DFT results

- monoclinic Ti₄VCrN₆ (space group C2/m, #12): PBEsol (remark: doubtful) density of states within about 0.4 eV of the Fermi level 0.510 states/eV per atom, spin polarisation near the Fermi level -0.94 %, largest spin moment on one atom 1.792 μB
- tetragonal strontium hafnate (space group I4/mcm, #140), Cd substitutional on Hf (CdHf), 1 in 6: mTASK net spin moment of the cell 2.022 μB, largest spin moment on one atom 0.339 μB
- NbCu2 (space group I4/mmm), (100) surface, 6.8 Å film: r2SCAN surface energy 2.3 J/m²
- rhombohedral Pb₂CdSnTe₄ (space group R3m, #160): MACE-MPA-0 (machine-learned potential) lowest optical phonon at the zone centre (negative if imaginary) 33.31 cm⁻¹
- rhombohedral BaPdGe₂ (space group R3̄m, #166), neutral vacant Pd site (VPd), 52-atom cell: BEEF-vdW density of states within about 0.4 eV of the Fermi level 0.344 states/eV per atom
- tetragonal CoSn₄ (space group P4/nbm, #125): WC density of states within about 0.2 eV of the Fermi level 0.436 states/eV per atom
- 4H-gallium selenide, Al substitutional on Ga (AlGa) (site 2 of 4), 1 in 24: rVV10 calculated widest gap near the Fermi level 0.386 eV, calculated gap between filled and empty levels 0.386 eV [expt.: GaSe (P63mc): band gap 3.5 eV (film, 1 layer, 77 K, scanning tunnelling spectroscopy)]
- tetragonal Cs₂VCl₄Br₂ (space group I4/mmm, #139), Ba substitutional on Cs (Ba_{Cs}), 1 in 8: r2SCAN lattice constant a 7.357 Å, lattice constant c 10.34 Å, mean distance from the doped site to its 12 nearest neighbours 3.523 Å, change in volume per atom -2.059 %